Computed values

CaCl2-type calcium bromide (space group Pnnm, #58) was studied in RPBE, where its formation energy equals -2.0 eV per atom. Measurements on CaBr2 (Pnnm) find a formation enthalpy of -683 kJ/mol (298.15 K, solution calorimetry).

monoclinic chlorate of potash was studied in r2SCAN, where its volume equals 17 Å³ per atom. As measured, KClO3 (P21/m) has a volume of 17.05 Å³/atom (diffraction).